Within DFT-r2SCAN, Zr16CoSi7 (I422) is found to have a volume of 19.3 Å³ per atom.
Within DFT-r2SCAN, SrAu2F8 (I422) is found to have a volume of 16.5 Å³ per atom.
Hf7Sn8TcF48 (Fm-3m) was studied in r2SCAN0, where its volume equals 21.1 Å³ per atom.
Sc4AgS2 (Cmcm) was studied in DFT-r2SCAN, where its volume equals 19.9 Å³ per atom.
YPd2Ga2 (P4/nmm) (without spin polarization) was studied in DFT-r2SCAN, where its volume equals 18.3 Å³ per atom.
K2Co3V2O8(OH)2 (C2/m) was studied in r2SCAN+U, where its volume equals 12.1 Å³ per atom.
YZn3 (Pnma) was studied in DFT-r2SCAN, where its volume equals 18.0 Å³ per atom. In experiments on it, the volume is 18.62 Å³/atom (diffraction).
NiAl3 (Pnma) was studied in DFT-r2SCAN, where its volume equals 14.3 Å³ per atom.